Simulation summary

a (11-20)-oriented w-BN surface (d_slab = 6.4 Å) was studied in DFT (PBEsol), where its surface energy equals 2.58 J/m².
trigonal NbW3S2Se6 [P3m1] was studied in r²SCAN+D3(BJ), where its density of states within about 0.4 eV of the Fermi level equals 0.218 states/eV per atom.
Within rev-vdW-DF2, tetragonal Sc2O2Se [I4/mmm] is found to have a computed band gap of 1.17 eV.
Within DFT-LDA, the (111) face of cuprite (Cu2O) (d_slab = 7.2 Å) is found to have a surface energy of 1.10 J/m².
Within HSE06 hybrid DFT, the (111) surface of diamond cubic Si [Fd-3m] (15.8 Å film, hydrogen-capped) is found to have an electron affinity of 3.56 eV.
WGeSi [I4mm] was studied in WC, where its density of states within about 0.2 eV of the Fermi level equals 0.179 states/eV per atom and its mean Fermi velocity equals 4.790 10⁵ m/s.
A neutral Mn vacancy in PtMn [P4/mmm] (32-atom cell, Pt-rich) was studied in DFT (PBE), where its formation energy equals 1.01 eV.
Within vdW-DF-C09, a 2D sheet of monoclinic PdTa2S2Se4 [C2/m] (thickness of 2 layers) is found to have a density of states within about 0.2 eV of the Fermi level of 0.169 states/eV per atom.
In experiments on TaIrSi (Pnma), a = 6.381, b = 3.787, c = 7.268 Å (diffraction, on the paper's own axes). Within DFT (PBEsol), orthorhombic TaIrSi [Pnma] is found to have a lattice constant a of 6.369 Å, a lattice constant b of 3.781 Å and a lattice constant c of 7.261 Å.
Within HSE06@PBE, a 2D sheet of monoclinic ordered Sn0.5Ge0.5Se [P2_1/m] (thickness of 3 layers) (remark: doubtful: the step to a band edge, which was taken from another method's bands, may not hold here) is found to have an ionization energy of 4.55 eV.
Within DFT (PBE), the (110) surface of rutile GeO2 [P42/mnm] (12.7 Å film) is found to have a surface energy of 0.77 J/m².
An In substitutional on Si (In_Si) in trigonal KAlSiO4 [P31c] (sublattice concentration 1/6) was studied in revTPSS (remark: doubtful: it includes the strain energy of another functional's geometry), where its substitution energy equals 8.15 eV.
Measurements on Al2O3 (R-3c) find a mean surface energy of 1 J/m² (from equilibrium with liquid nickel, sessile drop). Within MACE-MPA-0 (machine-learned potential), the (0001) surface of alpha-Al2O3 [R-3c] (6.6 Å film) is found to have a surface energy of 1.45 J/m².
orthorhombic La2ScS3 [Immm] was studied in WC, where its density of states within about 0.4 eV of the Fermi level equals 0.562 states/eV per atom.
Within DFT (PBE), a P substitutional on O (P_O) (site 3 of 4) in orthorhombic LaTaO4 (sublattice concentration 1/16) is found to have a computed widest gap near the Fermi level of 1.401 eV and a computed gap between filled and empty levels of 0.586 eV.
Within DFT (PBE), cubic ordered GaAs0.75P0.25 [P-43m] is found to have a volume of 23.3 Å³ per atom.
In the lab, YNi (Pnma) shows a volume of 20.34 Å³/atom (diffraction). Within SevenNet-0 (machine-learned potential), FeB-type YNi [Pnma] is found to have a volume of 20.2 Å³ per atom.
The (11-20) surface of Sr2H3I [P-3m1] (6.4 Å film) was studied in DFT-LDA (remark: doubtful: it includes the strain energy of another functional's geometry), where its surface energy equals 0.57 J/m².
A Ga substitutional on Si (Ga_Si) (next to 4 Si and 4 Ti) in orthorhombic ordered Zr0.25Ti0.75Si2 [Amm2] (sublattice concentration 1/24) was studied in r2SCAN meta-GGA, where its substitution energy equals -0.07 eV.
Within vdW-DF-cx, a 2D sheet of trigonal SnSTe [P3m1] (thickness of 3 layers) (remark: doubtful) is found to have a work function of 4.91 eV.
Ti2Ag [I4/mmm] (under +2% of biaxial strain in the (001) plane) was studied in DFT-LDA, where its density of states within about 0.4 eV of the Fermi level equals 0.718 states/eV per atom.
Within DFT (PBE), VNbC2 [C2/m] is found to have a formation energy of -0.50 eV per atom.
Sn2GeSiO8 [Imm2] was studied in DFT (PBEsol), where its formation energy equals -1.91 eV per atom.
Experiment gives undoped GaN (wurtzite, P63mc) a band gap of 3.42 eV (300 K). Within SCAN, a Zn substitutional on Ga (Zn_Ga) in wurtzite GaN (sublattice concentration 1/18) is found to have a computed widest gap near the Fermi level of 2.259 eV and a computed gap between filled and empty levels of 0.000 eV.